Computed values

| Compound | Space group | Functional | Result | experiment |
|---|---|---|---|---|
| monoclinic YBi$_3$Ta$_{12}$O$_{36}$ | Cm, No. 8 | HSE06 with spin-orbit coupling | bandgap calculated using HSE06 with SOC 4.20 eV; VBM spin splitting (HSE06) 1 meV; conduction-band-edge spin splitting calculated with HSE06 7 meV; HSE06 linear spin-splitting constant α$_{CBM}$ 0.15 eV Å; Rashba character of the spin texture around the conduction band minimum in HSE06 47 %; HSE06 single-axis weight of the spin polarisation at the bottom of the conduction band 100 % | - |
| orthorhombic Cd$_2$ZnSe$_3$ | Imm2, No. 44 | HSE06 with spin-orbit coupling | bandgap calculated using HSE06 with SOC 1.59 eV; Δ$_{SO}$ (HSE06+SOC) 0.417 eV; VBM spin splitting (HSE06) 0.000 meV; VBM k-linear spin-splitting strength (HSE06+SOC) 0.05 eV Å; proportion of Rashba-type spin texture at the VB edge calculated with HSE06 0.00 %; conduction-band-edge spin splitting calculated with HSE06 0.000 meV | Cd2ZnSe3 (alloy, P63mc): band gap = 1.99 eV (295 K, photoluminescence) |
| tetragonal CdIn$_2$SnAs$_4$ | I$\bar{4}$2m, No. 121 | HSE06 with spin-orbit coupling | bandgap calculated using HSE06 with SOC 0.41 eV; Δ$_{SO}$ (HSE06+SOC) 0.382 eV; VBM spin splitting (HSE06) 0.000 meV; VBM k-linear spin-splitting strength (HSE06+SOC) 0.11 eV Å; proportion of Rashba-type spin texture at the VB edge calculated with HSE06 0.00 %; single-axis spin fraction at the valence band edge in HSE06 52 % | - |